Computed values

Ti6CN5 (C2/m), biaxially strained by +0.75% in the (100) plane by r²SCAN => distance from N to its farthest first-shell neighbor 2.188 angstrom, relative change in the (100) interplanar spacing -0.439 %
molybdenum phosphide (P-6m2), -3% biaxial strain parallel to (10-10), zero out-of-plane strain by vdW-DF-cx (remark: without LO-TO splitting) => ω_max(Γ) 461 cm-1 [experiment: unstrained MoP (P-6m2): highest zone-centre phonon 409 cm⁻¹ (single crystal, Raman at room temperature)]
Ca2CrO4 (I4/mmm), +3% biaxial strain parallel to (001), zero out-of-plane strain by GGA-PBE => magnetic moment per atom 0.29 μB per atom
In3GaSe4 (P3m1) by PBE+D3(BJ) => unit cell dimension a 3.963 angstrom, lattice parameter c 16.59 angstrom, volumetric mass density 5.372 g/cm3, mean nearest-neighbour (NN) spacing 2.616 angstrom, shortest Ga–neighbor distance in the first coordination shell 2.539 angstrom, distance from Ga to its farthest first-shell neighbor 2.627 angstrom